Simulation summary

crystal & space group & system & experiment & theory & remark & result \\
\hline
cubic SrVO3 & - & spin-polarized, FM & - & LAK & doubtful & net magnetic moment μ 0.20 Bohr magnetons per atom \\
MgO & P6_3mc & - & MgO (periclase, Fm-3m): bulk modulus = 160 GPa (single crystal, 298 K, adiabatic) & SevenNet-l3i5 (machine-learned potential) & - & bulk modulus K 115 GPa \\
NbTi3O8 & P2/m & - & - & revPBE & - & E_f -2.83 eV atom⁻¹ \\
WMo3S2Se6 & Cm & -4.5% biaxial strain in (100), no Poisson relaxation & - & rev-vdW-DF2 & - & calculated electronic band gap 0.90 eV \\
FeCoPtNi & Pmmm & under uniaxial strain of +2% in the [010] direction & unstrained Fe0.25Co0.25Ni0.25Pt0.25 (alloy, Fm-3m): saturation moment per atom = 1.464 μB (magnetization isotherm at 50 K) & DFT (r2SCAN) & - & net magnetic moment μ 1.50 Bohr magnetons per atom \\
LiCaP & P-62m & +1% biaxial strain in the (0001) plane & - & rSCAN & - & average electron effective mass 0.38 m_0 \\
CdZn3S3Se & Cm & - & - & DFT (r2SCAN) & without LO-TO splitting & highest optical phonon frequency at Γ 324 cm^-1 \\
In & Cmme & P = 1 GPa & In (I4/mmm) at ambient pressure: volume = 26.14 Å³/atom (diffraction) & DFT-PBE & - & volume per atom 26.7 Å³/atom \\